Calculated properties

formula  symmetry  functional  atomic volume [Å³/atom]  measured
Cd1 Hg1 S6 Zn4  Pm  MACE-MPA-0+D3(BJ) (machine-learned potential)  21.4  -
Ag2 Pd1 Sn1  Pmmn  PBEsol  17.2  -
BaSrTi2O6  R3m  PBE+U  12.8  -
La4 Pb1 Sn2  I-42d  PBEsol  32.6  -
zincblende zinc selenide  F-43m  PBE  24.2  volume 22.76 Å³/atom (diffraction)
IrCoGeSi  P21  r²SCAN  12.9  -
ordered BiSbS1.5Te1.5  Cm  PET-OMat-S+D3(BJ) (machine-learned potential)  28.6  -
ordered AlSb0.5As0.5  P-4m2  PBE  26.7  -
ordered Sn0.5Ge0.25Si0.25O2  Pmmm  MACE-MPA-0 (machine-learned potential)  10.8  -
α-LiAlO2  R-3m  PBE  8.2  LiAlO2 (P41212): volume 10.43 Å³/atom (345 K, diffraction)
monoclinic InGaO3  C2/m  PBEsol  12.4  InGaO3 (P63/mmc): volume 11.42 Å³/atom (diffraction)
N2 O1 Sc1 Ta1  Cmmm  PBE  16.6  -
HfTiSi2  Pmn21  PET-MAD-S 1.6 (machine-learned potential)  15.9  -
ordered Ta0.5Nb1.5VC3  C2/m  r²SCAN  10.5  -
Si5GeSn4  P1  PET-OMat-S (machine-learned potential)  26.3  -
K2Na5AgSe4  Cm  PBE  27.4  -